First-principles data

At the GGA-PBEsol level, double perovskite strontium zinc tungstate (P2₁/c) (-0.75% uniaxial deformation along [010]) shows a volume of 12.4 Å³ per atom. When unstrained Sr2ZnWO6 (P21/c) is measured, the volume is 12.52 Å³/atom (diffraction).

At the GGA-PBE level, A-type yttrium(III) oxide (at p = 3 GPa) shows a volume of 13.5 Å³ per atom. Experimentally, Y2O3 (Ia-3) at ambient pressure has a volume of 14.81 Å³/atom (diffraction).

At the revTPSS level, copper scandium oxide (P6₃mc) (at p = 2.5 GPa) shows a volume of 11.8 Å³ per atom. In the lab, CuScO2 (P63/mmc) at ambient pressure shows a volume of 12.79 Å³/atom (250 K, diffraction).

At the r²SCAN level, MoSnSe₄ (Imma) shows a volume of 25.8 Å³ per atom.

According to SevenNet-l3i5 (machine-learned potential), CuNi₃Ag₂Sn₂ (Pmm2) has a volume of 15.2 Å³ per atom.

According to PET-OMAD-S (machine-learned potential), Ba2LaCu3O7 (Pmmm) (+2% uniaxial strain along [001]) has a volume of 13.7 Å³ per atom.

At the SevenNet-l3i5 (machine-learned potential) level, NaEuCd₂ (P4/mmm) shows a volume of 30.0 Å³ per atom.

According to GGA-PBE, monoclinic caesium hydrogen sulfate (-0.5% isotropic strain within the (100) plane) has a volume of 17.5 Å³ per atom. Experiment gives unstrained CsHSO4 (P21/c) a volume of 16.34 Å³/atom (diffraction).

According to GGA-PBEsol, Si₄CGe₃ (Amm2) has a volume of 18.3 Å³ per atom.

According to r²SCAN, TiTaNb₂Co₈ (R3m) (+1.5% isotropic strain within the (0001) plane) has a volume of 12.5 Å³ per atom.

At the SevenNet-l3i5 (machine-learned potential) level, Co₃Cu₃Sn₂ (Amm2) (-4.5% isotropic strain within the (001) plane) shows a volume of 13.2 Å³ per atom.

According to GGA-PBE, PbCdS2 (I4/mcm) (at 1.5 GPa) has a volume of 22.6 Å³ per atom.